Calculated properties

CsBr (space group I4/mmm), neutral interstitial Br (Br_i), in-plane strain: -1.5% biaxial, plane: (001), cell size: 32 atoms, μ_Br at the Br-rich limit by PBE => formation energy 1.19 eV
CoNiCu (space group I4mm), (100) surface, 4.9 Å film by PBE => density of states N(E) averaged over approximately EF ± 0.2 eV 1.274 states/eV per atom, spin polarisation of the electronic states near the Fermi level -70.76 %, maximum local spin moment 1.891 Bohr magnetons
AuGe2(311) surface (space group Fm-3m), 9.3 Å thick film by LDA => electron work function 4.65 eV
PbLi3 (space group Fm-3m), neutral Li monovacancy (VLi) (next to 8 Li), 32-atom host supercell, Pb-rich regime by MACE-MPA-0 (machine-learned potential) => formation energy 0.54 eV
TiTaAl4 (space group P2/m) by PET-OMat-S (machine-learned potential) => atomic volume 16.0 Å^3/atom
Al2GaSbAs2 (space group I-4m2) by PET-OMat-S (machine-learned potential) => atomic volume 25.8 Å^3/atom
Li12Cl9I2Br (space group C2/m) by PBE => Br–neighbour distance averaged over the 6 closest atoms 2.723 Å, I–neighbour distance averaged over the 6 closest atoms 2.866 Å
NbGaO4(001) surface (space group C2/m), 6.3 Å thick film by PBEsol => calculated direct band gap 3.905 eV
GaAlN2, (110) film, about 10 Å thick ({100} on the underlying cubic axes) by LDA => electron affinity 4.18 eV
Ge5C3 (space group Pmm2), C-site P (PC) (site 2 of 2), 8.33% P doping by PBE => density of states N(E) averaged over approximately EF ± 0.4 eV 0.124 states/eV per atom
Pb3C2Ge(11-20) surface (space group P3m1), 4.0 Å thick film by PBE => average nearest-neighbor distance 2.321 Å, height difference between the highest and lowest nuclei in the film 3.357 Å, minimum atomic pair distance r_min 2.211 Å
Al2Ga2InSb5(11-20) surface (space group R3m), 8.9 Å thick film by r2SCAN (remark: doubtful: it includes the strain energy of another functional's geometry) => surface energy per unit area 0.54 J/m2
AgInTe2(100) surface (space group P-42_1m), 7.3 Å thick film by PET-OMat-S (machine-learned potential) => surface energy per unit area -0.01 J/m2
AlGa2In2P4As (space group Cm) by r2SCAN => atomic volume 22.8 Å^3/atom
WCaPbBaO6 (space group I-4) by PBE => atomic volume 14.9 Å^3/atom
HgP4 (space group P21/c), (010) surface, 7.8 Å film by HSE06@PBE => electron affinity 4.19 eV
MgBeO2(11-20) surface (space group P3m1), 7.6 Å thick film by HSE06@PBE => electron affinity 1.69 eV
Ti2HfN3(110) surface (space group I4/mmm), 6.5 Å thick film by PBEsol => average nearest-neighbor distance 2.063 Å, height difference between the highest and lowest nuclei in the film 4.545 Å, minimum atomic pair distance r_min 1.979 Å
Pd2Pt3 (space group C2/m), Pd-site Ni (NiPd), on 1 of 12 sublattice sites by r²SCAN+rVV10 (remark: doubtful: it includes the strain energy of another functional's geometry) => ΔE_sub -0.12 eV
Ni2PtFe (space group Pmmm) by EAM (force field) => softest optical mode frequency at q = 0 (negative if unstable) 71.19 cm^-1
Al2Ga3As4Sb (space group Cm), As-site C (CAs) (site 2 of 4), on 1 of 12 sublattice sites by PBE (remark: doubtful: it includes the strain energy of another functional's geometry) => ΔE_sub 2.54 eV
VLuS4 (space group I4_1/amd), vanadium-site Mo (Mo_V), on 1 of 6 sublattice sites by SevenNet-l3i5 (machine-learned potential) => ΔE_sub 0.74 eV
Mo2Ti10Zr3N15 (space group C2/m), distant dopant pair by r²SCAN+SOC => density of states N(E) averaged over approximately EF ± 0.4 eV 0.376 states/eV per atom
Au3CuSn4 (space group P-3m1) by MACE-MPA-0 (machine-learned potential) => second-order elastic constant C44 19.60 GPa
WSiGe(0001) surface (space group P3_212), 8.9 Å thick film by r2SCAN => surface energy per unit area 1.62 J/m2
Cr2VO6(001) surface (space group P4_2/mnm), 12.8 Å thick film by RPBE => electron work function 4.10 eV
beta-HgS (space group F-43m) by PBEsol => atomic volume 25.5 Å^3/atom [expt.: volume = 25.05 Å³/atom (diffraction)]
TiTlKF6 (space group P3m1) by LAK (remark: doubtful: it includes the strain energy of another functional's geometry) => ΔE_mix vs. P-3m1 K2TiF6 and P-3m1 Tl2TiF6 8.859 meV/atom
Ga5CoY (space group P4/mmm), neutral interstitial Co (Co_i), cell size N_atoms = 28 by r2SCAN => density of states N(E) averaged over approximately EF ± 0.4 eV 0.346 states/eV per atom, spin polarisation of the electronic states near the Fermi level -5.57 %
Ge2SnSiO8 (space group P1), neutral O monovacancy (VO) (site 7 of 8), cell size N_atoms = 36 by HSE06@PBE => calculated maximum bandgap in the neighbourhood of the Fermi energy 4.410 eV, calculated HOMO-LUMO gap 4.410 eV
cubic La2O3 (space group Ia-3), Zr substituting for La (site 2 of 2), 1 in 16 by PBE (remark: doubtful) => ΔE_sub 1.49 eV
NbTa2AsC2 (space group Pm) by PBEsol => density of states N(E) averaged over approximately EF ± 0.4 eV 0.533 states/eV per atom